Crystal; Space group; System; Functional; Remark; Result; experiment
beta-GaSe; P63/mmc, no. 194; uniaxial [11-20] strain of -1%; HSE06+D3; -; "lattice constant a 3.758 Å; lattice constant c 16.46 Å; density 4.937 g/cm³; mean distance to the nearest neighbour 2.450 Å; shortest distance from Se to its first shell of neighbours 2.452 Å; longest distance from Se to its first shell of neighbours 2.459 Å"; "unstrained GaSe (hexagonal, P63/mmc): density = 5.03 g/cm³; unstrained GaSe (β (GaS type), P63/mmc): a = 3.759 Å (β assignment uncertain)"
antiperovskite InLa3N; -; -; r2SCAN; -; "lattice constant a 5.138 Å; density 6.679 g/cm³; mean distance to the nearest neighbour 2.782 Å; shortest distance from La to its first shell of neighbours 2.569 Å; longest distance from La to its first shell of neighbours 2.569 Å"; a = 5.102 Å (single crystal, single-crystal diffraction), density = 6.821 g/cm³ (cubic, calculated from X-ray lattice parameter)
C2HgN2Se2; P21/c; -3% uniaxial strain along [010]; HSE06+D3; -; "lattice constant a 6.107 Å; lattice constant b 4.188 Å; lattice constant c 12.21 Å; density 4.370 g/cm³; mean distance to the nearest neighbour 1.540 Å; shortest distance from Se to its first shell of neighbours 1.820 Å"; -
AgAlSe2; Amm2; -; r2SCAN; -; "lattice constant a 8.363 Å; lattice constant b 8.118 Å; lattice constant c 11.79 Å; density 4.860 g/cm³; mean distance to the nearest neighbour 2.434 Å"; AgAlSe2 (chalcopyrite, I-42d): density = 5.07 g/cm³ (X-ray)
BaSb3; P21/c, no. 14; biaxial ε∥ = -1.2%, (001) plane; HSE06; -; "lattice constant a 7.033 Å; lattice constant b 8.146 Å; lattice constant c 10.47 Å; density 5.742 g/cm³; mean distance to the nearest neighbour 3.002 Å; shortest distance from Ba to its first shell of neighbours 3.560 Å"; -
C9H7P3; P-1, no. 2; biaxial ε∥ = -1%, (001) plane; HSE06+D3; -; "lattice constant a 4.198 Å; lattice constant b 9.304 Å; lattice constant c 13.86 Å; density 1.307 g/cm³; mean distance to the nearest neighbour 1.234 Å; shortest distance from P to its first shell of neighbours 1.542 Å"; -
Pt2Ag; I4/mmm; -; r2SCAN; -; "lattice constant a 2.763 Å; lattice constant c 12.50 Å; density 17.33 g/cm³; mean distance to the nearest neighbour 2.763 Å"; -
Nb8Au; I4/mmm; -1% biaxial strain in the (001) plane; r2SCAN; -; "lattice constant a 9.642 Å; lattice constant c 3.440 Å; density 9.764 g/cm³; mean distance to the nearest neighbour 2.829 Å; shortest distance from Nb to its first shell of neighbours 2.809 Å; longest distance from Nb to its first shell of neighbours 3.440 Å"; -
Ga2In5As2Sb5; R3m; -; r2SCAN; -; "lattice constant a 4.463 Å; lattice constant c 76.64 Å; density 5.547 g/cm³; mean distance to the nearest neighbour 2.677 Å; shortest distance from Sb to its first shell of neighbours 2.654 Å; longest distance from Sb to its first shell of neighbours 2.846 Å"; -
Al2Co7; P-3m1, no. 164; non-spin-polarized; PBEsol; -; "lattice constant a 3.923 Å; lattice constant c 7.179 Å; density 8.098 g/cm³; mean distance to the nearest neighbour 2.343 Å"; -
In6N5As; P31m, no. 157; uniaxial [11-20] strain of -0.8%; r2SCAN; -; "lattice constant a 6.358 Å; lattice constant c 5.946 Å; density 6.691 g/cm³; mean distance to the nearest neighbour 2.199 Å; shortest distance from As to its first shell of neighbours 2.560 Å; longest distance from As to its first shell of neighbours 2.606 Å"; -
C2H4N2NiS4; P21/c, no. 14; -; rVV10; -; "lattice constant a 7.040 Å; lattice constant b 12.71 Å; lattice constant c 10.90 Å; density 2.137 g/cm³; mean distance to the nearest neighbour 1.380 Å; β of the conventional cell 129.2 °"; a = 8.962, b = 9.825, c = 11.28 Å (on the paper's own axes)
C3H12AlN; R3m, no. 160; -; HSE06+D3; -; "lattice constant a 9.161 Å; lattice constant c 6.566 Å; density 0.930 g/cm³; mean distance to the nearest neighbour 1.233 Å; shortest distance from C to its first shell of neighbours 1.090 Å; longest distance from C to its first shell of neighbours 1.093 Å"; -
CoFe2Mn; I4/mmm, no. 139; -; PBEsol; doubtful; "lattice constant a 3.468 Å; lattice constant c 6.992 Å; density 8.908 g/cm³; mean distance to the nearest neighbour 2.452 Å"; -
HgZn4SeTe4; P1, no. 1; biaxial ε∥ = +2.4%, (001) plane; HSE06; -; "lattice constant a 6.288 Å; lattice constant b 7.681 Å; lattice constant c 7.411 Å; density 5.896 g/cm³; mean distance to the nearest neighbour 2.613 Å; shortest distance from Te to its first shell of neighbours 2.662 Å"; -
In4AlN3P2; Cm; -; r2SCAN; -; "lattice constant a 12.26 Å; lattice constant b 3.685 Å; lattice constant c 9.200 Å; density 5.520 g/cm³; mean distance to the nearest neighbour 2.153 Å; β of the conventional cell 121.3 °"; -
Hf5Se9Te; P3m1; +2% biaxial strain in the (0001) plane; r²SCAN+D3(BJ); -; "lattice constant a 3.838 Å; lattice constant c 31.04 Å; density 7.260 g/cm³; mean distance to the nearest neighbour 2.692 Å; shortest distance from Hf to its first shell of neighbours 2.656 Å; longest distance from Hf to its first shell of neighbours 2.877 Å"; -
Al8As3Sb5; R3m, no. 160; external pressure of 4 GPa; HSE06; -; "lattice constant a 4.152 Å; lattice constant c 81.54 Å; density 4.294 g/cm³; mean distance to the nearest neighbour 2.516 Å; shortest distance from Sb to its first shell of neighbours 2.578 Å; longest distance from Sb to its first shell of neighbours 2.615 Å"; -
PbHgAg2S2Te2; C2, no. 5; uniaxial [010] strain of +1%; r2SCAN; -; "lattice constant a 13.75 Å; lattice constant b 6.214 Å; lattice constant c 6.195 Å; density 6.579 g/cm³; mean distance to the nearest neighbour 2.606 Å; shortest distance from Pb to its first shell of neighbours 2.588 Å"; -
Co3PdNi4; C2/m; at 2.5 GPa; PBEsol; -; "lattice constant a 7.913 Å; lattice constant b 3.487 Å; lattice constant c 7.000 Å; density 9.915 g/cm³; mean distance to the nearest neighbour 2.424 Å; shortest distance from Co to its first shell of neighbours 2.402 Å"; -
Cu4AgPt2Ru; R-3m, no. 166; -; r2SCAN; -; "lattice constant a 4.244 Å; lattice constant c 20.77 Å; density 13.12 g/cm³; mean distance to the nearest neighbour 2.575 Å"; -
V2Ag2MgBaO8; P-3, no. 147; uniaxial [0001] strain of -1.6%; HSE06; -; "lattice constant a 5.542 Å; lattice constant c 7.147 Å; density 5.304 g/cm³; mean distance to the nearest neighbour 1.904 Å; shortest distance from Ag to its first shell of neighbours 2.377 Å; longest distance from Ag to its first shell of neighbours 2.401 Å"; -
Ta8BP3; P422, no. 89; -; r2SCAN; -; "lattice constant a 5.937 Å; lattice constant c 5.108 Å; density 14.31 g/cm³; mean distance to the nearest neighbour 2.519 Å"; -
ZrSeS; P-3m1; -; r²SCAN+D3(BJ); -; "lattice constant a 3.726 Å; lattice constant c 24.02 Å; density 4.651 g/cm³; mean distance to the nearest neighbour 2.615 Å"; -